Computed values

- Ga2Al2P3As (R3m): MACE-MPA-0 (machine-learned potential) mean atomic volume 21 A^3/atom
- Li2CuTi (P4/mmm), under 16 GPa pressure: PET-OMat-S (machine-learned potential) mean atomic volume 12 A^3/atom
- TaNbN2 (Pmmn): SevenNet-l3i5 (machine-learned potential) mean atomic volume 11 A^3/atom
- In5Ga3S8 (P3m1): MACE-MPA-0+D3(BJ) (machine-learned potential) mean atomic volume 25 A^3/atom
- Ti2VCo3 (P3m1), under 6 GPa pressure: DFT (LDA) mean atomic volume 12 A^3/atom
- TiPdNi2Ge4 (Pm): MACE-MPA-0 (machine-learned potential) mean atomic volume 15 A^3/atom
- spinel magnesium thioaluminate: DFT-PBEsol mean atomic volume 19 A^3/atom; vs expt.: MgAl2S4 (Pnma): volume 19.10 Å³/atom (diffraction)
- ordered Sc0.75In0.25N (Pmmm): PET-MAD-S 1.6 (machine-learned potential) mean atomic volume 12 A^3/atom
- Al3P2As (Imm2): GFN1-xTB (tight binding) mean atomic volume 21 A^3/atom
- orthorhombic tridymite (silicon dioxide) (C2221): DFT-PBEsol mean atomic volume 15 A^3/atom; vs expt.: volume 15.08 Å³/atom (diffraction)
- W2MoS5Se (Cm), +2% [010] uniaxial strain: PET-MAD-S 1.6+D3(BJ) (machine-learned potential) mean atomic volume 18 A^3/atom
- Cs3TaO8 (I-42m), +3% biaxial strain in the (110) plane: DFT-r2SCAN mean atomic volume 20 A^3/atom
- α′-NaV2O5: DFT-r2SCAN mean atomic volume 12 A^3/atom; vs expt.: volume 12.12 Å³/atom (diffraction)
- InBNSb (R3m): vdW-DF-C09 mean atomic volume 18 A^3/atom
- cubic aluminium phosphide: DFT-PBE mean atomic volume 21 A^3/atom
- TiRu3O8 (Immm), +1.6% (001) biaxial strain: DFT-r2SCAN mean atomic volume 11 A^3/atom
- Pd2AuIn (Fm-3m), under 10 GPa pressure: PET-MAD-S 1.6 (machine-learned potential) mean atomic volume 16 A^3/atom
- bismuth oxyselenide (I4/mmm): DFT (LDA) mean atomic volume 18 A^3/atom; vs expt.: volume 18.49 Å³/atom (diffraction)
- In (Im-3m): DFT-PBE mean atomic volume 28 A^3/atom; vs expt.: In (I4/mmm): volume 26.14 Å³/atom (diffraction)
- KLiTaNbO6 (R3): DFT-PBE mean atomic volume 13 A^3/atom
- Pt3SSe5 (P3m1), -1.5% [11-20] uniaxial strain: PBE+D3(BJ) mean atomic volume 19 A^3/atom
- Si2N2O (Cmc21): PET-MAD-S 1.6 (machine-learned potential) mean atomic volume 12 A^3/atom; vs expt.: volume 11.81 Å³/atom (diffraction)
- ordered Nb0.5Ta0.5C (P4/mmm): DFT-PBEsol mean atomic volume 11 A^3/atom
- niobium metal: DFT-PBE mean atomic volume 18 A^3/atom; vs expt.: volume 18.56 Å³/atom (diffraction)